Computed values

Task: estimate the DFT-PBEsol result for 2H-SiC (P63mc, #186) (wurtzite starting geometry).
Answer: calculated Eg 2.12 eV
Measurements on it find a band gap of 3.3 eV (2H, 298 K, indirect, approximate).

Q: What does DFT-r2SCAN give for tetragonal ZnCdMg2Se4 (P4mm, #99)?
A: The calculated Eg is 0.50 eV.

Q: What does DFT-PBEsol give for trigonal Ga3P2Sb (P3m1, #156) (-3% biaxial (0001) strain at constant perpendicular cell length)?
A: The calculated Eg is 0.00 eV.
When Ga3P2Sb (alloy, F-43m) is measured, the band gap is 1.7 eV (film, spectroscopic ellipsometry).

Q: What does DFT-PBE give for rhombohedral Zn4CdYSm2 (R-3m, #166) (ε_[0001] = -3%, uniaxial)?
A: The calculated Eg is 0.00 eV.

Task: estimate the PBE0@PBE result for Ga2O3 (R-3) (-2.4% uniaxial strain along [0001]) (remark: doubtful: the k-points may have missed a band edge, or a crossing of bands).
Answer: calculated Eg 5.23 eV
Experimentally, unstrained Ga2O3 (β, C2/m) has a band gap of 4.6 eV.

Task: estimate the PBEsol+D3(BJ) result for chalcopyrite AgGaSe2 (I-42d).
Answer: calculated Eg 0.28 eV
Experimentally, it has a band gap of 1.8 eV.

Task: estimate the DFT-r2SCAN result for trigonal TiZrSi2O8 (P3, #143).
Answer: calculated Eg 4.70 eV

Q: What does DFT-r2SCAN give for rhombohedral NbLiCl6 (R-3, #148) (ε_[0001] = -2.4%, uniaxial)?
A: The calculated Eg is 2.32 eV.

Q: What does DFT-PBEsol give for rhombohedral Ti5CN4 (R-3m, #166) ((11-20) biaxial strain, ε = -1%)?
A: The calculated Eg is 0.00 eV.

Task: estimate the DFT-PBEsol result for trigonal ZnHgO2 (P3m1, #156).
Answer: calculated Eg 0.00 eV

Task: estimate the DFT-PBEsol result for monoclinic GeSi2O6 (C2, #5) (+3% [010]/[100] shear strain).
Answer: calculated Eg 4.66 eV

Task: estimate the DFT-r2SCAN result for tetragonal Al2ZnSe4 (I-4, #82) (-3% axial strain along [001] at fixed cross-section).
Answer: calculated Eg 2.92 eV
Measurements on unstrained Al2ZnSe4 (I-4) find a band gap of 3.5 eV (single crystal, 298 K).

Task: estimate the DFT-PBEsol result for hexagonal SnTi2 (P63/mmc, #194) (under 7.5 GPa pressure).
Answer: calculated Eg 0.00 eV

Task: estimate the rev-vdW-DF2 result for orthorhombic NbTa2HfO8 (Imm2, #44) (ε_[010] = -2%, uniaxial).
Answer: calculated Eg 0.00 eV

Q: What does DFT-r2SCAN give for rhombohedral GeSiO4 (R-3m, #166)?
A: The calculated Eg is 4.67 eV.

Task: estimate the r²SCAN+rVV10 result for trigonal SnSi2Ge3 (P3m1, #156) ((0001) biaxial strain, ε = +1%) (remark: doubtful: the gap is so narrow that the bands may be crossed or inverted).
Answer: calculated Eg 0.03 eV

Q: What does DFT-PBEsol give for σ-Ni2P2O7 (P21/c) (-2% biaxial strain in the (001) plane) (remark: not the ground state)?
A: The calculated Eg is 0.95 eV.

Task: estimate the DFT-PBEsol result for tetragonal MnSe (I-4m2, #119).
Answer: calculated Eg 0.75 eV
As measured, MnSe (NaCl type, Fm-3m) has a band gap of 2.5 eV.

Q: What does DFT-r2SCAN give for tetragonal SiZrN2 (P4/mmm, #123)?
A: The calculated Eg is 0.00 eV.

Q: What does DFT-HSE06 give for BaMgHfZrO6 (I-4)?
A: The calculated Eg is 5.40 eV.

Q: What does LAK give for rhombohedral LiKBr3 (R-3c, #167)?
A: The calculated Eg is 0.00 eV.

Q: What does PBE0 give for wurtzite AlN (P63mc) (+2% uniaxial strain along [0001], other dimensions held)?
A: The calculated Eg is 6.16 eV.
In experiments on unstrained AlN (wurtzite, P63mc), the band gap is 6.2 eV (300 K, direct).

Q: What does DFT-PBEsol give for orthorhombic Al3Ni3Zr2Hf (Amm2, #38) ((001) biaxial strain, ε = +1.5%)?
A: The calculated Eg is 0.00 eV.

Q: What does TPSS give for hexagonal Mn2V (P63/mmc, #194) (keeping the TiMn2 lattice)?
A: The calculated Eg is 0.00 eV.